Calculated properties

Within DFT-PBE, a neutral Rh-site vacancy (site 2 of 2) in Rh$_6$PbGe [P$\bar{6}$m2, no. 187] (24-site supercell) is found to have a mean outward displacement of first-shell atoms from the defect site of -0.020 angstrom and a largest displacement magnitude among host-lattice atoms of 0.213 angstrom.

A (100) slab of hafnium dioxide [C2/m, no. 12] (18.9 Å thin film) was studied in PBE0@PBE, where its theoretical direct band gap equals 6.127 eV. Experimentally, bulk HfO2 (monoclinic, P21/c) has a smallest direct gap of 5.61 eV (powder, 300 K, diffuse reflectance).

A (11$\bar{2}$0) slab of potassium bismuth sulfide [R$\bar{3}$m, no. 166] (6.2 Å thin film) was studied in DFT-PBE, where its EA equals 3.36 eV.

NaAlSSe [R3m] was studied in DFT-PBE, where its average ε$_∞$ equals 5.832.

A film with its surfaces parallel to the (001) planes of ordered Mg$_{0.5}$Zn$_{0.5}$O (~9 Å thick ({100} of the parent cubic lattice), outermost Zn replaced by Ca) was studied in DFT-PBE, where its valence band maximum below the vacuum level equals 2.59 eV.

Within optB86b-vdW, the (100) surface of tetragonal CsO2 [I4/mmm] (6.7 Å film) is found to have a vacuum work function of 3.85 eV.

Within MACE-MPA-0 (machine-learned potential), Al2AsBi [R3m] is found to have a V/N of 27.8 Å³ per atom.

Within PET-OMat-S+D3(BJ) (machine-learned potential), rhombohedral antimony triiodide [R$\bar{3}$, no. 148] is found to have a V/N of 40.4 Å³ per atom. When SbI3 (R-3) is measured, the volume is 42.20 Å³/atom (diffraction).

A Sn-on-As substitution in ordered In$_{0.5}$Al$_{0.5}$As [P$\bar{3}$m1, no. 164] (x_Sn = 5.56%) was studied in vdW-DF-C09, where its DOS near E$_F$ (about ±0.4 eV) equals 0.373 states/eV per atom.

Within DFT-PBE, a neutral O vacancy (site 6 of 6) in TiSiO4 [P2] (36-atom cell) is found to have a mean outward displacement of first-shell atoms from the defect site of -0.262 angstrom and a largest displacement magnitude among host-lattice atoms of 0.459 angstrom.

Within DFT-PBE, ordered Hf$_{0.5}$Zr$_{0.5}$O$_2$ [I4$_1$/a, no. 88] is found to have a theoretical widest DOS gap near the Fermi level E$_F$ of 4.352 eV and a theoretical energy gap between occupied and unoccupied states of 4.352 eV.

Within HSE06@PBE, a sheet of GaSe [P-6m2] (2 layers) is found to have a valence band maximum below the vacuum level of 5.83 eV. In experiments on GaSe (P-6m2), the ionisation energy is 5.4 eV (ultraviolet photoemission in ultrahigh vacuum).

A sheet of In2Sb4Se6Te3 was studied in HSE06@PBE, where its valence band maximum below the vacuum level equals 5.63 eV.

P substituting for S (3-fold site) in Sb2S3 [C2/m] (1 in 18) was studied in vdW-DF-cx (remark: doubtful: it includes the strain energy of another functional's geometry), where its energy of substitution equals 1.40 eV.

A Ga-on-Si substitution (site 4 of 4) in SnSi$_4$C$_3$Ge$_2$ [P3m1, no. 156] (x_Ga = 8.33%) was studied in r²SCAN+D3(BJ), where its DOS near E$_F$ (about ±0.4 eV) equals 0.068 states/eV per atom.

ordered Ca$_3$Si$_{0.5}$Ge$_{0.5}$O [Imm2, no. 44] was studied in SevenNet-0 (machine-learned potential), where its formation energy per atom equals -1.55 eV/atom.

Within PBE0@PBE, a (010) slab of LISe [Pna2$_1$, no. 33] (4.3 Å thin film) is found to have a theoretical direct band gap of 3.911 eV. In experiments on bulk LiInSe2 (orthorhombic, Pna21), the band gap is 2.86 eV (direct).

A 2D sheet of 1T-hafnium diselenide [P$\bar{3}$m1, no. 164] (number of layers: 3) was studied in HSE06@PBE, where its theoretical bandgap equals 1.15 eV. In the lab, bulk HfSe2 (P-3m1) shows a band gap of 1.1 eV.

Within r²SCAN+D4, a (110) slab of AlB$_2$P$_3$ [Cmc2$_1$, no. 36] (10.3 Å thin film) is found to have a theoretical bandgap of 1.26 eV.

Within DFT-PBEsol, lithium aluminum selenide [I$\bar{4}$2d, no. 122] is found to have a V/N of 23.1 Å³ per atom.

Within DFT-r2SCAN, Pb substituting for In in InGaTe2 [R-3m] (1 in 13) is found to have a DOS near E$_F$ (about ±0.4 eV) of 0.391 states/eV per atom.

Within DFT-PBE, a neutral C interstitial in rock-salt ZrN [Fm-3m] (54-atom cell) is found to have a largest displacement magnitude among host-lattice atoms of 1.430 angstrom.

A (100) slab of In$_2$BAs$_3$ [Imm2, no. 44] (9.8 Å thin film) was studied in RPBE, where its theoretical direct band gap equals 0.893 eV.

Within DFT-PBE, a (100) slab of TiIrO$_4$ [I$\bar{4}$m2, no. 119] (5.8 Å thin film) is found to have a mean nearest-neighbor separation of 1.913 angstrom, a film thickness measured between the outermost atomic centers of 4.524 angstrom and a minimum nearest-neighbour distance of 1.775 angstrom.